Sn2Se3Te (space group P3m1) / hybrid DFT (HSE06) / calculated band gap 0.0 eV
famatinite-type Cu3SbSe4, +2% uniaxial strain along [001] / DFT (r2SCAN) / mean transverse strain -0.764 %
Cs3H6Rh (space group Fm-3m) / PET-MAD-S 1.6 (machine-learned potential) / lowest optical phonon at the zone centre (negative if imaginary) 69.42 cm⁻¹
CrCsO6S (space group P312), spins 120° spiral / DFT (PBEsol) / net moment 0.0 μB per atom
Al8Co (space group I4/mmm) / DFT (r2SCAN) (remark: doubtful: the cell is unstable against strain in DFT) / elastic constant C11 111.3 GPa / elastic constant C12 129.5 GPa / elastic constant C13 81.62 GPa / elastic constant C33 173.4 GPa / elastic constant C44 31.32 GPa
LuPdAl (space group Pnma) / BEEF-vdW / density of states within about 0.4 eV of the Fermi level 0.466 states/eV per atom
NaLiPb2S3 (space group Cm) / DFT (PBEsol) / mean electron mass 0.40 electron masses
CGePb2 (space group R3m), -1.5% uniaxial strain along [0001] / WC / density of states within about 0.2 eV of the Fermi level 0.224 states/eV per atom / mean Fermi velocity 5.485 10⁵ m/s
AlNi (space group C2/m) / hybrid DFT (HSE06) / calculated band gap 0.0 eV [experimental value: AlNi (CsCl structure, Pm-3m): band gap = 0 eV (metallic, no gap)]
Pd6TiY2 (space group P6/mmm) / DFT-LDA (remark: doubtful) / net moment 0.0 μB per atom
CaSr4O5 (space group C2/m) / PET-MAD-S 1.6 (machine-learned potential) / shear modulus (Hill average) 61.55 GPa / Young's modulus (Hill average) 151.0 GPa / Poisson's ratio (Hill average) 0.227 / longitudinal speed of sound in a polycrystal 6.075 km/s / transverse speed of sound in a polycrystal 3.612 km/s / elastic Debye temperature 467.1 K
Co3Ge2S2 (space group R-3m), +4.5% shear strain between [0001] and [1-100] / AM05 / net moment 0.0 μB per atom
Al4Te2SeS (space group R3m) / HSE06+D3(BJ) / elastic constant C13 13.98 GPa / elastic constant C33 43.20 GPa / elastic constant C44 13.80 GPa / Poisson's ratio (Hill average) 0.237
cadmium gallate (CdGa2O4) (space group R3m) / r²SCAN+D3(BJ) / energy of formation -1.9 eV per atom [experimental value: CdGa2O4 (Fd-3m): formation enthalpy = -1355 kJ/mol (298 K)]
C10H24Cu2N4O8 (space group P-1), at 1 GPa / rVV10 (remark: not the ground state; doubtful) / volume 8 Å³ per atom [experimental value: C10H24Cu2N4O8 (P-1) at ambient pressure: volume = 8.57 Å³/atom (123 K, diffraction)]
MgPdPt4Sb (space group P4/mmm), -1.5% biaxial strain in the (001) plane / v2-sregTM / density of states within about 0.2 eV of the Fermi level 0.355 states/eV per atom
LiLa2AgO2S2 (space group P-4m2) / hybrid DFT (HSE06) / calculated band gap 3.4 eV
HfTe6VZr (space group R3) / SCAN+rVV10 / net moment 0.2 μB per atom
Co2Ni (space group P-3m1) / DFT (PBEsol) / energy of formation 0.0 eV per atom
LaCoIr (space group Imma), at 5 GPa / DFT (r2SCAN) / volume 17 Å³ per atom
Pt2RuSi5Ti (space group P3m1) / DFT (r2SCAN) / density of states within about 0.2 eV of the Fermi level 0.330 states/eV per atom
CaMnP2V (space group I-4m2) / DFT (r2SCAN) (remark: doubtful; without LO-TO splitting) / top optical phonon 359 cm⁻¹
InRh7 (space group Fm-3m) / DFT (PBEsol) / lowest optical phonon at the zone centre (negative if imaginary) 101.3 cm⁻¹
Sr4P2ClI (space group R-3m) / hybrid DFT (HSE06) / calculated smallest direct gap 2.435 eV
CaCl4Sn (space group C2/m), +3.6% biaxial strain in the (100) plane / r²SCAN+rVV10 / calculated smallest direct gap 3.244 eV
HfSSe5Sn2 (space group P3m1) / BEEF-vdW (remark: doubtful: it includes the strain energy of another functional's geometry) / energy of formation -0.7 eV per atom
NiPt2 (space group P-3m1) / DFT (r2SCAN) / energy of formation -0.1 eV per atom
α-PbO (space group P4/nmm) / r²SCAN+rVV10 / mean electron mass 0.32 electron masses
SiH4 (space group I-43m), -2.4% biaxial strain in the (111) plane / r²SCAN+D3(BJ) (remark: doubtful) / hole mass (harmonic mean over directions) 1.278 m_e
Co6Si5Ta (space group Cmmm), at 6 GPa / HISS / calculated band gap 0.0 eV
LiNbO3-type magnesium titanate (space group R3c), +2% biaxial strain in the (0001) plane, other dimensions held / HLE16 (remark: doubtful) / mean electron mass 2.47 electron masses
Co7Al (space group Fm-3m), +1.6% biaxial strain in the (001) plane / AM05 / calculated band gap 0.0 eV